Computed values

We ran B3LYP on Ca4AsSeSCl [I-4m2] (+1% uniaxial strain along [100], other dimensions held) and found that its calculated direct band gap is 2.682 eV.
We ran DFT-LDA on ordered Hg$_{0.2}$Cd$_{0.8}$Se$_{0.4}$Te$_{0.6}$ [R3m] and found that its cell volume per atom is 30.3 Å³/atom.
We ran BEEF-vdW on beta-GaN and found that its ω$_{max}$(Γ) of the simulation cell is 647.2 cm-1.
We ran HSE06 hybrid DFT on RuNi$_3$Si$_2$ [P4mm] and found that its calculated bandgap is 0.00 eV.
When Na$_2$CdSnTe$_4$ [I-4] is calculated with MACE-MPA-0 (machine-learned potential), the arithmetic mean of the Voigt and Reuss shear moduli is 5.14 GPa, the Young's modulus (Voigt–Reuss–Hill average) is 14.00 GPa, the elastic stiffness constant C$_{11}$ is 29.66 GPa, the elastic stiffness constant C$_{12}$ is 14.44 GPa, the elastic stiffness constant C$_{13}$ is 16.13 GPa and the elastic stiffness constant C$_{33}$ is 15.47 GPa.
We ran r2SCAN meta-GGA on Zr$_2$Bi [I4/mmm] and found that its electronic DOS in a window of about ±0.2 eV centered on the Fermi energy is 0.712 states/eV per atom.
We ran HSE06 hybrid DFT on ordered PbHf$_{0.5}$Ti$_{0.5}$O$_3$ [Cm] (remark: doubtful: it includes the strain energy of another functional's geometry) and found that its mixing energy relative to PbHfO$_3$ and PbTiO$_3$ in the Ima2 structure is 3.171 meV atom⁻¹.
When ordered Hf$_{2.5}$Ti$_{0.5}$Fe$_2$Ni [I4/mmm] is calculated with r2SCAN+rVV10, the formation energy is -0.20 eV per atom.
When bcc K (+1% (001) biaxial strain) is calculated with DFT (PBEsol), the ρλ perpendicular to the c-axis is 21.84 10⁻¹⁶ Ω m², the bulk resistivity × MFP, c direction is 21.88 10⁻¹⁶ Ω m², the E$_{strained}$ − E$_{unstrained}$ is 0.178 meV atom⁻¹ and the average of the two in-plane principal stresses (tension taken as positive) is 0.033 GPa.
When TiNi$_2$ [Cmcm] (uniaxial strain ∥ [010]: +2%, transverse dimensions constant) is calculated with WC (remark: doubtful: the average over energy may be far from the value at the Fermi level itself, and can even change the other way), the electronic DOS in a window of about ±0.2 eV centered on the Fermi energy is 0.913 states/eV per atom.
We ran HSE06 hybrid DFT on Ti$_3$Cu$_4$ [I4/mmm] (-1% strain applied along the [001] axis) and found that its electronic DOS in a window of about ±0.2 eV centered on the Fermi energy is 0.303 states/eV per atom, its spin polarization near the Fermi level is -5.05 %, its maximum atom-resolved spin moment is 0.555 μB, its E$_{strained}$ − E$_{unstrained}$ is 0.711 meV atom⁻¹ and its uniaxial stress σ (positive in tension) is -1.434 GPa. Measurements on unstrained Ti3Cu4 (I4/mmm) find an ordered moment of 0.17 μB (single crystal, for Ti, 5 K, single-crystal neutron diffraction).
When TeOS [P2$_1$/m] is calculated with DFT-LDA, the cell volume per atom is 16.8 Å³/atom.